[CHGNet 0.3.0 (machine-learned potential)] Sn3VO8 [Immm, No. 71]: mean atomic volume = 12.0 Å3/atom
[MACE-MPA-0 (machine-learned potential)] magnesium metasilicate [C2/m, No. 12]: mean atomic volume = 9.4 Å3/atom; vs experiment: MgSiO3 (Pbca): volume 10.42 Å³/atom (diffraction)
[PBE+D3(BJ)] In6P4SbAs [C2]: mean atomic volume = 27.7 Å3/atom
[PET-OMat-S (machine-learned potential)] iron monoboride [Cmcm, No. 63]: mean atomic volume = 8.0 Å3/atom; vs experiment: FeB (Pnma): volume 8.23 Å³/atom (300 K, diffraction)
[MACE-MPA-0 (machine-learned potential)] SnGe2SiO8 [P2/m, No. 10]: mean atomic volume = 10.0 Å3/atom
[MACE-MPA-0 (machine-learned potential)] C54 titanium digermanide: mean atomic volume = 16.0 Å3/atom; vs experiment: volume 15.97 Å³/atom (diffraction)
[PET-OMat-S+D3(BJ) (machine-learned potential)] SnHfS2Se2 [Pm, No. 6]: mean atomic volume = 23.8 Å3/atom
[MACE-MPA-0 (machine-learned potential)] Nb3TaO8 [Pmmm, No. 47]: mean atomic volume = 12.2 Å3/atom
[EAM (force field)] AlCu4 [R-3m, No. 166]: mean atomic volume = 12.4 Å3/atom
[DFT-PBE] HfZnO3 [R3c, No. 161]: mean atomic volume = 11.9 Å3/atom
[DFT-PBE] Sr2AsH [P4/mmm, No. 123]: mean atomic volume = 27.1 Å3/atom
[DFT-PBE] InAlSc2O6 [R3, No. 146]: mean atomic volume = 11.3 Å3/atom
[EAM (force field)] AlMg [P2/m, No. 10]: mean atomic volume = 19.2 Å3/atom
[PET-OMat-S (machine-learned potential)] NiTiSi4 [R-3m, No. 166]: mean atomic volume = 14.8 Å3/atom
[DFT-PBEsol] cubic cesium cadmium trichloride: mean atomic volume = 28.3 Å3/atom; vs experiment: volume 28.12 Å³/atom (diffraction)
[PBE+D3(BJ)] W2S3Se [Cm]: mean atomic volume = 18.0 Å3/atom
[PET-MAD-S 1.6 (machine-learned potential)] tetragonal cesium hydrogen fluoride: mean atomic volume = 18.1 Å3/atom
[MACE-MPA-0 (machine-learned potential)] Ti4CN [F222, No. 22]: mean atomic volume = 13.1 Å3/atom
[non-SCC DFTB+LJ (tight binding)] wurtzite boron nitride: mean atomic volume = 6.6 Å3/atom; vs experiment: BN (F-43m): volume 5.91 Å³/atom (diffraction)
[r²SCAN+rVV10] Hf2GeSiO8 [I-4, No. 82]: mean atomic volume = 10.0 Å3/atom
[DFT-PBEsol] Pd6SiGe2 [P-6, No. 174]: mean atomic volume = 14.5 Å3/atom
[MACE-MPA-0 (machine-learned potential)] VW2Si3Ge3 [Cm]: mean atomic volume = 14.2 Å3/atom
[SevenNet-l3i5+D3(BJ) (machine-learned potential)] NbBiY2O7 [Imma, No. 74]: mean atomic volume = 14.0 Å3/atom
[DFT-PBE] Al6Ag3Ni [P-3m1, No. 164]: mean atomic volume = 17.0 Å3/atom
[PET-MAD-S 1.6 (machine-learned potential)] W2NbMoGe2Si6 [Pm]: mean atomic volume = 14.0 Å3/atom
[DFT (r2SCAN)] K2NaCsCl4 [Amm2, No. 38]: mean atomic volume = 32.6 Å3/atom
[PET-OMAD-S+D3(BJ) (machine-learned potential)] AgGaTe2 [I-42d]: mean atomic volume = 28.9 Å3/atom; vs experiment: volume 29.51 Å³/atom (diffraction)
[MACE-MPA-0+D3(BJ) (machine-learned potential)] HfSeS [Cm]: mean atomic volume = 22.7 Å3/atom
[DFT-PBE] rock-salt SrS [Fm-3m]: mean atomic volume = 27.9 Å3/atom; vs experiment: volume 27.27 Å³/atom (diffraction)
[DFT-PBEsol] cadmium(II) telluride: mean atomic volume = 34.4 Å3/atom; vs experiment: volume 34.01 Å³/atom (diffraction)
[DFT-PBE] Ti3InO6 [R3]: mean atomic volume = 11.3 Å3/atom
[PET-MAD-S 1.6 (machine-learned potential)] Sn2S3Te [Imm2, No. 44]: mean atomic volume = 26.2 Å3/atom